compound	space group	case	expt.	functional	remark	highest optical phonon frequency at Γ [cm-1]
Ti<sub>3</sub>RePd<sub>2</sub>	P4/mmm	-	-	HISS	without LO-TO splitting	338
Sc<sub>2</sub>HfN<sub>3</sub>	P-3m1	-	-	DFT-PBEsol	without LO-TO splitting	562
CsIn<sub>2</sub>ClBr<sub>2</sub>	I4/mmm	-	-	DFT-r2SCAN	without LO-TO splitting	131
ilmenite-type magnesium metatitanate	-	-1.5% uniaxial deformation along [0001]	unstrained MgTiO3 (R-3): highest zone-centre phonon 714 cm⁻¹ (powder, 293 K, Raman spectroscopy)	DFT-r2SCAN	without LO-TO splitting	718
Zr<sub>3</sub>VP<sub>4</sub>	P3m1	-	-	DFT-r2SCAN	without LO-TO splitting	389
In<sub>4</sub>AsPSb<sub>2</sub>	I-4	+1% uniaxial deformation along [001]	-	DFT-PBEsol	without LO-TO splitting	298
LuWO<sub>4</sub>	P2/c	+2.4% biaxial (010) strain at constant perpendicular cell length	-	MACE-MPA-0 (machine-learned potential)	without LO-TO splitting	689
HfTe2	P63mc	-	-	rev-vdW-DF2	without LO-TO splitting	181
BeZn<sub>4</sub>SSe<sub>4</sub>	R3m	-	-	DFT-r2SCAN	without LO-TO splitting	527
ScGe2BiSe5	P3m1	-	-	r2SCAN+rVV10	without LO-TO splitting	280
MgAg2Sn	P4/mmm	-	-	HISS	without LO-TO splitting	222
Heusler FeCo<sub>2</sub>Ge	Fm-3m	-1.2% uniaxial deformation along [110]	-	DFT-PBEsol	without LO-TO splitting	258
ScZrZnCd	I4/mmm	-	-	DFT-HSE06	without LO-TO splitting	246
Pb<sub>3</sub>Mg<sub>2</sub>S<sub>3</sub>Se<sub>2</sub>	R3m	-	-	DFT-PBEsol	without LO-TO splitting	294
In<sub>3</sub>AlAs<sub>2</sub>Sb<sub>2</sub>	P3m1	+1% uniaxial deformation along [0001]	-	PET-OMAD-S (machine-learned potential)	without LO-TO splitting	329
Hf2CrN	Immm	on the lattice of Hf2TiN	-	DFT-r2SCAN	without LO-TO splitting	592
ScAu<sub>5</sub>	P-62m	-	-	DFT-PBEsol	without LO-TO splitting	206
dimolybdenum carbide	P-31m	-	-	DFT-PBEsol	without LO-TO splitting	694
RuAsTe	P2<sub>1</sub>/c	-	-	DFT-PBEsol	without LO-TO splitting	302
BaHfN<sub>2</sub>	P4/nmm	-	-	DFT-r2SCAN	without LO-TO splitting	717
Cs<sub>3</sub>AgO<sub>2</sub>	Ibam	-	-	DFT-PBEsol	without LO-TO splitting	450
BaMnWO<sub>6</sub>	P312	+1% uniaxial deformation along [11-20]	-	DFT-PBEsol	without LO-TO splitting	780
WVGeSi<sub>3</sub>	Amm2	-	-	PET-MAD-S 1.6 (machine-learned potential)	without LO-TO splitting	420
MgHgZn<sub>2</sub>Te<sub>4</sub>	P-4m2	with the lattice vectors of CdHgZn<sub>2</sub>Te<sub>4</sub>	-	DFT-r2SCAN	without LO-TO splitting	279